At the Boltzmann equation in the hybrid HSE06 level, Fe2F7 (iron fluoride) (space group Imma) (temperature: 300) shows a mode-averaged relative phonon linewidth ⟨Γ/ω⟩ (HSE06 + BTE, 300 K) of 10.35 %. According to r²SCAN+rVV10, chalcopyrite BeGeP2 has a magnetization M of 0.00 μB per atom. According to r2SCAN, TlMoF4 (thallium molybdenum fluoride) (space group P21/c) has an elastic shear modulus of 10 GPa and a Young's modulus (Y) of 26 GPa. According to r²SCAN+DMFT at 600 K with a fixed double counting, Mn5Fe2H13 (manganese iron hydride) (space group R3) (double counting: fixed, bands: r2scan, kelvin: 600) has a relative change in resistivity for a tenfold reduction in the assumed scattering rate of 0.00 %, a DMFT power factor in the paramagnetic state at 600 K of 14.1 μW/(cm K²) and an electronic thermal conductivity κe in the paramagnetic state at 600 K from DMFT of 1.3 W m⁻¹ K⁻¹. According to HSE06, YTa3S6 (yttrium tantalum sulfide) (space group P6322) has a calculated smallest valence-to-conduction band separation at the same k-point of 1.48 eV. At the HSE06 level, PbBe15O16 (lead beryllium oxide) (space group P3) shows a calculated Eg of 5.08 eV. According to r2SCAN, Sc9Ti4N14 (scandium titanium nitride) (space group P-1) has an elastic shear modulus of 160 GPa and a Young's modulus (Y) of 382 GPa. According to r2SCAN, Bi4In8Ga4O21 (bismuth indium gallium oxide) (space group Cm) has a magnetization M of 0.00 μB per atom. According to r2SCAN, the (212) surface of LiInPb2 (space group P4/mmm) has a surface formation energy of 0.39 J m-2. At the r2SCAN level, FeCoPt2 intermetallic (space group P4/mmm) shows a largest atom-resolved magnetic moment of 3.38 Bohr magnetons, a net magnetization of 1.28 T, a modulus of the electron spin polarization P(EF) of 35 % and a magnetic energy difference ΔE = E_other − EFM (lowest-energy other order) of 23 meV per magnetic atom. According to r2SCAN, LiMnIr6 intermetallic (space group Pmmm) has a magnetization M of 0.00 μB per atom. At the phonons alone in r²SCAN, at 300 K level, Mg6SnO3 (magnesium tin oxide) (space group P-3m1) shows an electron λ_mfp (300 K, r2SCAN) of 14.7 nm. At the r2SCAN level, Ba2TiNb4O9 (barium titanium niobium oxide) (space group P4/mmm) shows a ΔHf of -2.89 eV/atom. According to r2SCAN, LuMn3B2 (lutetium manganese boride) (space group P6/mmm) has a bulk modulus K of 148 GPa. At the r2SCAN level, Ba4Ir3O10 (barium iridium oxide) (space group Cmce) (remark: the magnetic order is undecided) shows a largest atom-resolved magnetic moment of 0.21 Bohr magnetons, a net magnetization of 0.05 T, a modulus of the electron spin polarization P(EF) of 97 % and a magnetic energy difference ΔE = E_other − EFM (lowest-energy other order) of 0.0 meV per magnetic atom. At the r²SCAN+rVV10 level, In7Se2S7 (space group C2/m) shows a smallest principal plasma frequency of 2.12 eV, an ωp (maximum over directions) of 4.02 eV, a ħω_p,a of 2.20 eV, an intraband plasma frequency for b-axis polarisation of 4.02 eV, a c-axis plasma energy ħω_p of 2.37 eV and a Fermi velocity (RMS average) of 6.07 10⁵ m/s. According to r2SCAN, MgBeSi (magnesium beryllium silicide) (space group F-43m) has an elastic shear modulus of 61 GPa and a Young's modulus (Y) of 146 GPa. At the r2SCAN level, LiGaAl3P3Se2 (010) (space group Cmc21) shows a surface formation energy of 0.23 J m-2. At the G₀W₀@r²SCAN level, Tl5SrTiVS8 (space group P2) (start: r²SCAN) shows a lowest direct QP gap from one-shot GW starting from r2SCAN of 2.67 eV and a difference between the direct and fundamental band gaps (G0W0 from r2SCAN) of 0.09 eV. According to HSE06 with spin-orbit coupling where it matters, at 300 K, GaGeTe (space group R-3m) (carriers: both) has an electron density-of-states effective mass (HSE06) of 0.78 m_0 and a hole density-of-states effective mass (HSE06) of 0.27 m_0. At the r²SCAN+rVV10 level, InGaTeSe (space group R3m) shows a density ρ of 5.41 g/cm3, an energy relative to competing phases of 29 meV atom⁻¹ and an atomisation energy per atom of 3.23 eV/atom. According to r2SCAN, HgSO4 (space group Cmcm) has a calculated EP at the smallest direct gap of 0.00 eV. At the Boltzmann equation in the hybrid HSE06 level, Mg6Ni3Mn2O12 (magnesium nickel manganese oxide) (space group C2) (temperature: 300) shows a mode-averaged relative phonon linewidth ⟨Γ/ω⟩ (HSE06 + BTE, 300 K) of 1.58 % and a coherence (tunnelling) conductivity normalised to total κL at 300 K (HSE06 + BTE) of 8.19 %. At the r2SCAN level, CaYIr3Pt (space group R3m) shows a density ρ of 13.88 g/cm3, an energy relative to competing phases of 25 meV atom⁻¹, an atomisation energy per atom of 6.34 eV/atom and a Fermi-level density of states of 0.62 per eV per atom. According to the Boltzmann equation for a metal (on r²SCAN's electron-phonon coupling, with PBEsol's spin-orbit correction), Hf4GaSnC2 (space group P-6m2) (spin-orbit: if heavy) has a r2SCAN electron-phonon resistivity at 300 K, SOC-corrected where applicable of 17.67 μΩ-cm, a r2SCAN electron-phonon resistivity at 300 K in the lowest-resistivity direction, including any SOC correction of 14.42 μΩ-cm, a maximum-to-minimum directional resistivity ratio from r2SCAN with any spin-orbit coupling correction of 2.23, a r2SCAN electron mean free path at 300 K, including any spin-orbit correction of 11.5 nm, an electron transport relaxation time τtr at 300 K (Drude model, r2SCAN, incl. any SOC correction) of 15.6 fs and a ρ(300 K) for 8 nm × 8 nm wire (r2SCAN, SOC-corrected where applicable) of 27.6 μΩ-cm. At the r²SCAN+U level, graftonite-type Fe3(PO4)2 shows a volume per atom of 11.7 Å3/atom. In experiments on it, the volume is 11.57 Å³/atom (diffraction). According to strained cells' stresses (r²SCAN), ZrAuIn intermetallic (space group F-43m) (temperature: 900, bands: hse06, carriers: holes, doping: 19) has a P-wave modulus M as provided to AMSET of 193 GPa. According to HSE06, Ba2HfZrO6 (barium hafnium zirconium oxide) (space group Fm-3m) has a calculated Eg of 4.91 eV. According to PBEsol, V2WC3 (vanadium tungsten carbide) (space group P63/mmc) has a calculated Eg of 0.00 eV. According to r²SCAN+U with independent particles and r²SCAN+U's gap, where absorption reaches 1 per μm, Ta2V4O9 (tantalum vanadium oxide) (space group P-1) has a photon energy at which the absorption coefficient reaches 1 μm⁻¹ of 1.18 eV. According to HSE06, KMn2FeO6 (potassium manganese iron oxide) (space group C2/m) (temperature: 300) has a fractional four-phonon scattering rate Γ4/Γ_tot of heat-carrying phonons at 300 K from the HSE06 Boltzmann transport equation (BTE) of 13.6 % and a phonon MFP at 50% of cumulative κL at 300 K from the HSE06 Boltzmann transport equation of 21.0 nm. At the r²SCAN, for the best-conducting or the mean polarisation level, Cd2In3 intermetallic (space group I-43d) shows a lowest plasmon energy for the most conductive or the average polarisation of 9.07 eV.